Within GFN1-xTB (tight binding), Ti4ZrN5 [I4/m] (+1% biaxial strain in the (001) plane) is found to have an average volume per atom of 9.5 Å³ per atom.

Al5P4As [Imm2] (-3% uniaxial strain along [100]) was studied in WC, where its me* equals 0.32 mₑ.

Within AM05, MoNiCuAl [Pmmm] (+1% biaxial strain in the (001) plane) is found to have a calculated band gap of 0.00 eV.

Within RPBE, Ti [P6/mmm] is found to have an average volume per atom of 17.6 Å³ per atom. Experiment gives Ti (P63/mmc) a volume of 17.66 Å³/atom (diffraction).

PbZrO3 [P4mm] was studied in DFT (PBEsol), where its heat of formation equals -2.52 eV per atom.

Within MACE-MPA-0 (machine-learned potential), Zn2CuO3 [P3m1] is found to have a bulk modulus B0 of 123 GPa.

SnSiC2 [P3m1] was studied in GW (G0W0@PBEsol), where its calculated lowest direct bandgap equals 2.733 eV.

Within DFT (PBE), Al3Ga3Ni2Pt2 [Pm] (+1.5% biaxial strain in the (001) plane) is found to have an electronic DOS in a window of about ±0.2 eV centered on the Fermi energy of 0.230 states/eV per atom, an E(ε) − E(0) of 5.114 meV atom⁻¹ and a half-trace of the in-plane stress tensor (compression negative) of 3.498 GPa.

Ti3C2F [P-4m2] (+3.38% shear strain between [100] and [001]) was studied in DFT (PBE) (remark: doubtful: this method may have relaxed the cell to another structure than the given one), where its electronic DOS in a window of about ±0.2 eV centered on the Fermi energy equals 0.636 states/eV per atom, its E(ε) − E(0) equals -1.408 meV atom⁻¹ and its shear component of the stress tensor equals -3.037 GPa.

Within SevenNet-l3i5 (machine-learned potential), Al2Sc5As7 [C2/m] (remark: without LO-TO splitting) is found to have a highest optical phonon frequency at Γ of 237 1/cm.

Within PBE+D3(BJ), WVN2Se2 [P4/mmm] (-3% biaxial strain in the (001) plane) is found to have a total magnetic moment per atom of 0.05 μB per atom.

Al2GeSiO7 [Cm] was studied in DFT (PBEsol), where its me* equals 0.44 mₑ.